Calculated properties

ordered In0.5Ga0.5Se (space group Cm), sheet, 2 monolayers by GLLB-SC -> average electron effective mass 0.17 m0
MoSeTe (space group Cm) by PBE+D3(BJ) (remark: doubtful) -> average electron effective mass 0.54 m0
MgAl2S4 (space group R-3m), sheet, 2 layers by PBE+D3(BJ) -> average electron effective mass 0.37 m0
As2Ga2In3P3 (space group Imm2) by RPBE -> average electron effective mass 0.04 m0
K3AgSe2O8 (space group P-3m1) by PBE -> average electron effective mass 0.50 m0
Al8As5In2P5 (space group Cm) by PBE -> average electron effective mass 0.35 m0
Br6CaCsRbZn (space group F-43m) by PBE -> average electron effective mass 0.32 m0
HfO4S2Sr2Zr (space group I4/m) by BLYP -> average electron effective mass 0.58 m0
Hf3SSe5 (space group R3), sheet, 2 monolayers by r2SCAN+D3(BJ) -> average electron effective mass 0.39 m0
K2O6BrCl (space group R3m) by r2SCAN -> average electron effective mass 0.94 m0
ordered Sn0.5Si0.5O2 (space group Pc) by PBEsol -> average electron effective mass 0.64 m0
2H-Te2W by revTPSS -> average electron effective mass 0.42 m0
GeSb2Se2Te2 (space group R3m) by rev-vdW-DF2 -> average electron effective mass 0.14 m0
ordered Na2Se0.5S2.5 (space group Cm) by PBEsol (remark: doubtful) -> average electron effective mass 0.48 m0
2H-SnS2 (space group P-3m1), sheet, 4 layers by revPBE+D3(BJ) (remark: doubtful: differences from other cells or methods may come from unequal k-meshes, smearings or other settings) -> average electron effective mass 0.39 m0
3R-InSe by optB88-vdW -> average electron effective mass 0.07 m0; vs experiment: electron mass = 0.081 m_e (layered, along c, cyclotron resonance)
KScBr4 (space group Cmmm) by PBE (remark: doubtful) -> average electron effective mass 1.80 m0
F2O4SbTa (space group I-42m) by LDA -> average electron effective mass 0.43 m0
Ga5P2As2Sb (space group I-4m2) by PBE -> average electron effective mass 0.05 m0
HO2Sc (space group Cmc2_1), sheet, 1L by r2SCAN+D3(BJ) -> average electron effective mass 0.83 m0
Nb4O15Ta2 (space group Cm) by r2SCAN (remark: doubtful) -> average electron effective mass 1.31 m0
Ge2Mg4N8SiSn (space group P1) by optB88-vdW -> average electron effective mass 0.25 m0
Bi2GeTe4 (space group R-3m) by r2SCAN+rVV10 -> average electron effective mass 0.16 m0
SnSSe (space group Cm), sheet, 2 layers by PBE+D3(BJ) (remark: doubtful) -> average electron effective mass 0.34 m0